We ran DD-RSH-CAM with spin-orbit coupling on B1 Se1 (No. 166) and found that its theoretical band gap is 3.3 eV. We ran HSE06 on Ca1 Co1 Cr2 Mg28 O32 (No. 42) and found that its volume is 9 Å³ per atom. When a (0 1 0) slab of Ge4 Y5 (No. 64) is calculated with r²SCAN, the surface energy is 1.2 J/m². When a (3 3 1) slab of In1 Pt2 Sc1 (No. 225) is calculated with r²SCAN, the surface energy is 1.3 J/m². We ran r²SCAN on a (0001) slab of Er1 Fe9 Ti2 (No. 166) and found that its surface energy is 2.3 J/m². We ran r²SCAN on Al1 Au1 Cd2 S4 (No. 42) and found that its volume is 23 Å³ per atom. When interstitial He in Pt13B2 (P-1) is calculated with r²SCAN, the binding energy of one added He atom is -3.10 eV, the volume that one added He atom takes up is 8.0 Å³ and the change of the cell's net moment with one He atom added is 0.00 μB. When Ti3Nb3Sn2 (R32) is calculated with r²SCAN, the volume is 18 Å³ per atom. We ran r²SCAN on F1 N1 Th1 (No. 166) and found that its electronic permittivity by r2SCAN is 4.94. In the lab, Ca2BiO2(AsO4) (Cmc21) shows a volume of 14.75 Å³/atom (diffraction). We ran r²SCAN on Ca2BiO2(AsO4) (Cmc21) and found that its volume is 15 Å³ per atom. We ran HSE06 on Li1 O2 Ta1 (No. 194) and found that its theoretical band gap is 2.7 eV. When a neutral cobalt monovacancy in Co1 Fe1 Pt2 (No. 123) is calculated with r²SCAN, the change of the net moment by a vacancy is -1.97 μB. When NaCN2H (No. 57) is calculated with HSE06, the theoretical band gap is 5.7 eV. When K3 O4 V1 (No. 121) is calculated with HSE06, the magnetic moment is 0.0 μB per atom. We ran the study of a defect (r2SCAN+rVV10, against HSE06's band edges) on a sulfur interstitial in N18 W1 (No. 147) and found that its defect's formation energy in mid-gap, under the growth that favours it is 0.76 eV and its interstitial's formation energy in mid-gap, from its element is 0.16 eV. When a (20-21) slab of ReB2-type MnB2 (No. 194) is calculated with r²SCAN, the surface energy is 2.7 J/m². When B1 O7 P1 Zn3 (β, hexagonal, P-6) is measured, the density is 4.301 g/cm³ (calculated from X-ray cell). We ran r²SCAN on B1 O7 P1 Zn3 (No. 33) and found that its density is 4.58 g/cm³, its energy above competing phases is 14 meV/atom and its cohesive energy is 4.93 eV/atom. When C2 F6 (No. 12) is calculated with an optimally tuned hybrid, the theoretical band gap is 14.9 eV. We ran r²SCAN on Bi17 O36 V1 Y6 (No. 1) (remark: with spin-orbit coupling) and found that its energy above competing phases is 114 meV/atom. We ran r2SCAN+rVV10 on B1 Te4 Y5 (No. 87) and found that its bulk modulus is 64 GPa. We ran r2SCAN+rVV10 on Cu2 Pd1 Ti1 (No. 59) and found that its density is 8.82 g/cm³, its energy above competing phases is 31 meV/atom, its cohesive energy is 4.72 eV/atom and its states at Fermi level is 0.59 per eV per atom. We ran r2SCAN+rVV10 on Cu2MgSiTe4 (I-42m) and found that its bulk modulus is 55 GPa. We ran r2SCAN+rVV10 on Ba1 Ce2 O4 (No. 62) and found that its theoretical band gap is 0.0 eV. When a (10-12) slab of S1 Sb3 Zr5 (No. 193) is calculated with r2SCAN+rVV10, the work function is 3.6 eV.